Computed values

Compound, Space group, Functional, Formation enthalpy [eV/atom], experiment
Ca3Ir2PtSn3, P-62m, r²SCAN, -0.7, -
CaAuSb, P6_3/mmc, r²SCAN, -0.9, -
Sm2CoAlO6, P2_1/c, r²SCAN+U, -3.1, -
monoclinic ZrO2, -, r²SCAN+rVV10, -3.8, formation enthalpy = -258.1 kcal/mol (monoclinic)
KGa3Sn, I4mm, r²SCAN, -0.2, -
In4As2Se3, Imm2, r²SCANh, -0.6, -
Li2Si2O5, Pbcn, r²SCAN, -2.8, "Li2Si2O5 (Ccc2): formation enthalpy = -2560 kJ/mol (powder, 298.15 K, hydrofluoric acid solution calorimetry)"
YAsSe, Pnma, r²SCAN, -1.7, -
YRu2Si2, I4/mmm, r²SCAN, -1.0, -
Sr2Pd2Cd, Immm, r²SCAN, -0.6, -
ScCu2Tl, Fm-3m, r²SCAN, -0.2, -
NaAgF4, C2/m, r²SCAN, -1.9, -